Within r2SCAN, InGa2AlAs4 (Pmm2, no. 25) (ε_biax = +1.6% in the (001) plane) is found to have a wavenumber of the lowest-lying optical phonon at the Brillouin zone centre (negative if imaginary) of 58.15 cm-1.
GaSiO3 (P-31m, no. 162) (shear strain of +2.25% between the [0001] and [11-20] directions) was studied in r2SCAN, where its wavenumber of the lowest-lying optical phonon at the Brillouin zone centre (negative if imaginary) equals 189.2 cm-1, its mean clamped-ion dielectric constant equals 3.305 and its direction-averaged n(0) equals 1.818.
Within r²SCANh, In4PAsSb2 (Pmm2) (at 3 GPa) is found to have a computed VBM–CBM gap of 0.76 eV.
Within r2SCAN, Zn2SeTe (Pmm2, no. 25) is found to have a wavenumber of the lowest-lying optical phonon at the Brillouin zone centre (negative if imaginary) of 40.94 cm-1, an orientation-averaged phonon thermal conductivity at room temperature of 9.884 W m-1 K-1 and a mean κ_lat of the monoisotopic crystal at room temperature of 10.25 W m-1 K-1.
Within PBEsol, L12-ordered Fe3Pt (under biaxial strain of +3% in the (111) plane, other dimensions fixed) is found to have a DOS near E_F (about ±0.2 eV) of 1.129 states/eV per atom, an average electron speed at the Fermi level of 3.007 10⁵ m/s, a spin polarization near E_F of -59.92 %, a maximum spin magnetic moment on a single atom of 2.774 μB, a strain-induced change in total energy of 26.80 meV/atom and an avg. in-plane stress (+ = tension) of 10.77 GPa. Measurements on unstrained Fe3Pt (Pm-3m) find an ordered moment of 2.7 μB (for Fe).
BaHfSbP (Cm, no. 8) was studied in PBEsol, where its heat of formation equals -0.93 eV atom⁻¹.
BaScGeF (P4/nmm, no. 129) was studied in r²SCAN+D3(BJ) (remark: doubtful), where its static relative permittivity equals 17.6.
Within SevenNet-0+D3(BJ) (machine-learned potential), AcScSO6 (P312, no. 149) (remark: without LO-TO splitting) is found to have a highest optical phonon frequency at Γ of 712 cm-1.
Ni6SnSb (P-6m2, no. 187) was studied in PBEsol, where its DOS near E_F (about ±0.2 eV) equals 0.653 states/eV per atom, its Hill-averaged shear modulus G_H equals 73.78 GPa, its E_Hill equals 196.2 GPa, its C11 equals 302.5 GPa, its C12 equals 135.3 GPa and its C13 equals 133.1 GPa.
tetragonal cadmium diphosphide was studied in HSE12+SOC, where its cell volume per atom equals 23.3 Å³/atom. Experimentally, it has a volume of 23.04 Å³/atom (diffraction).
CsLaIn2I6 (R3) (+1.6% biaxial strain in the (0001) plane) was studied in HSE03, where its computed minimum direct band gap equals 3.055 eV.
Within r2SCAN, TaRuNiAl (P4mm) is found to have a cell volume per atom of 13.9 Å³/atom.
Within PET-MAD-S 1.6 (machine-learned potential), CsNa2As (R-3m, no. 166) is found to have a Hill-averaged shear modulus G_H of 9.46 GPa, an E_Hill of 23.12 GPa, a C11 of 49.01 GPa, a C12 of 8.30 GPa, a C13 of 1.15 GPa and a C33 of 19.75 GPa.
SrCuGe (I4_1md, no. 109) was studied in HSE06, where its cell volume per atom equals 23.4 Å³/atom.
Zr2Ti3VO2 (Imm2, no. 44) (under uniaxial strain of -2.4% in the [010] direction) was studied in PBEsol, where its DOS near E_F (about ±0.2 eV) equals 0.643 states/eV per atom, its strain-induced change in total energy equals 6.203 meV/atom and its uniaxial stress (tension positive) equals -5.934 GPa.
Sn3S2Se4 (P3m1, no. 156) was studied in rVV10, where its C13 equals 19.37 GPa, its C33 equals 32.83 GPa, its C44 equals 9.31 GPa and its ν_VRH equals 0.283.
Within PBEsol, Sn3Ge4C (P3m1) (+1% uniaxial strain along [0001]) (remark: doubtful) is found to have a DOS near E_F (about ±0.2 eV) of 0.145 states/eV per atom.
Ti2TaPb (P4/mmm) was studied in TM, where its DOS near E_F (about ±0.2 eV) equals 0.673 states/eV per atom and its average electron speed at the Fermi level equals 3.673 10⁵ m/s.
Within HSE06+D3(BJ), W2Mo2S7Se (P3m1) (-1.5% biaxial strain in the (0001) plane) is found to have a cell volume per atom of 16.5 Å³/atom.
Within LDA, Cu2In2Sn (P-3m1, no. 164) is found to have a DOS near E_F (about ±0.2 eV) of 0.327 states/eV per atom.
LaSiAl3 (I4mm, no. 107) was studied in PBEsol+D3(BJ), where its DOS near E_F (about ±0.2 eV) equals 0.409 states/eV per atom.
Within r2SCAN, Na2Li2Zn2SeS3 (Cm, no. 8) is found to have a Hill-averaged shear modulus G_H of 25.60 GPa, an E_Hill of 63.92 GPa, a largest normal-mode wavenumber at the simulation cell's Brillouin-zone center of 462.9 cm-1, a mixing enthalpy with respect to P3m1 NaLiZnSe2 and P3m1 NaLiZnS2 of 16.61 meV/atom, a ν_VRH of 0.249 and an aggregate compressional wave velocity V_P of 4.869 km/s.
Li6Cl2IBr3 (P1) was studied in PBEsol+D3 (remark: doubtful), where its directionally averaged hole effective mass (harmonic mean) equals 1.458 m_e.
Mg2CdZnO4 (R-3m, no. 166) was studied in MACE-MPA-0 (machine-learned potential), where its Hill-averaged shear modulus G_H equals 68.03 GPa, its E_Hill equals 176.6 GPa, its C11 equals 247.2 GPa, its C12 equals 96.85 GPa, its C13 equals 88.72 GPa and its C33 equals 270.4 GPa.